Computed values

## Hf3Ti2In (space group Cmmm)
DFT-PBEsol results
remark: without LO-TO splitting
highest phonon wavenumber at q = 0 (without LO–TO splitting): 220 cm^-1

## K3WO3F3 (space group R3)
DFT-r2SCAN results
lowest zone-center optical phonon frequency (negative if imaginary): 72.56 cm^-1
direction-averaged optical dielectric constant: 2.354
directionally averaged long-wavelength refractive index: 1.534
Δn (ne − no): -0.064

## Mg2AsP7 (space group P1)
AM05 results
ΔHf: -0.28 eV atom⁻¹

## BaFe2PAs (space group I4mm)
DFT-PBEsol results
second-order elastic constant C33: 106.4 GPa
second-order elastic constant C44: 56.34 GPa
νH: 0.254
longitudinal sound speed in the polycrystalline material: 5.019 km/s
polycrystalline transverse sound velocity: 2.881 km/s
Debye temperature from elastic constants: 363.8 K

## ScPdAg (space group Cmcm)
DFT-HSE06 results
Debye temperature from elastic constants: 279.6 K

## MoCu2Au2 (space group P-3m1)
rev-vdW-DF2 results
density of electronic states g(E) within roughly 0.2 eV on either side of the Fermi level: 0.546 states/eV per atom

## ordered In0.2Ga0.6Al0.2Sb (space group R3m), (0001) biaxial strain, ε∥ = +2%, ε⊥ = 0
DFT-r2SCAN results
remark: without LO-TO splitting
highest phonon wavenumber at q = 0 (without LO–TO splitting): 311 cm^-1

## KAgSe (space group P4/nmm)
PET-MAD-S 1.6 (machine-learned potential) results
average volume per atom: 26.2 Å^3/atom
experiment: volume 25.84 Å³/atom (diffraction)

## ordered Ga0.75Al0.25P0.5As0.5 (space group Pmm2)
GW (G0W0@HSE06) results
calculated band-gap energy: 2.07 eV

## NaCd2ScSe3S (space group Cm)
r²SCANh results
calculated direct band gap: 3.072 eV

## 15R-SiC (space group R3m)
DFT-r2SCAN results
static εr: 9.9
experiment: static permittivity 9.66 (15R, in the basal plane, 300 K)

## La3Hg2 (space group I4/mmm)
AM05 results
average volume per atom: 29.2 Å^3/atom

## Fr2CaZnI6 (space group P-3m1)
DFT-HSE06 results
calculated direct band gap: 3.133 eV

## Al5N2Sb3 (space group Imm2)
DFT (LDA) results
remark: doubtful: it includes the strain energy of another functional's geometry
ΔHf: -0.42 eV atom⁻¹

## WIrGe (space group F-43m)
LAK results
ΔHf: -0.07 eV atom⁻¹

## RbAsF4 (space group C2)
DFT-PBEsol results
remark: doubtful
lattice parameter a: 8.007 Å

## Li2CuBi (space group Cmcm)
DFT-r2SCAN results
lowest zone-center optical phonon frequency (negative if imaginary): 42.48 cm^-1

## ZnInAlSe4 (space group I-4)
PET-OMAD-S (machine-learned potential) results
Voigt–Reuss–Hill shear modulus: 21.04 GPa
VRH-averaged elastic modulus E: 52.94 GPa
second-order elastic constant C11: 54.37 GPa
second-order elastic constant C12: 23.49 GPa
second-order elastic constant C13: 29.86 GPa
second-order elastic constant C33: 53.74 GPa

## ordered Rh2NiAl0.5In2.5 (space group I4/mmm)
DFT-r2SCAN results
density of electronic states g(E) within roughly 0.4 eV on either side of the Fermi level: 0.424 states/eV per atom

## ordered Sn0.5Si0.5SSe (space group C2)
DFT-r2SCAN results
hole effective mass (harmonic mean over directions): 0.795 m0

## ordered MgHf0.5Zr0.5Au2 (space group P4/mmm)
DFT-PBEsol results
calculated band-gap energy: 0.00 eV

## TiSnTe4 (space group P3m1)
HSE06+D3(BJ) results
bulk elastic modulus: 38 GPa

## Al2NP (space group Pmc21), -4.5% uniaxial strain along [010], other dimensions held
SevenNet-l3i5+D3(BJ) (machine-learned potential) results
ΔE vs. the undeformed cell: 14.40 meV atom⁻¹
uniaxial stress (tension positive): -7.389 GPa

## CaYRh2 (space group Cmmm)
BEEF-vdW results
density of electronic states g(E) within roughly 0.4 eV on either side of the Fermi level: 0.432 states/eV per atom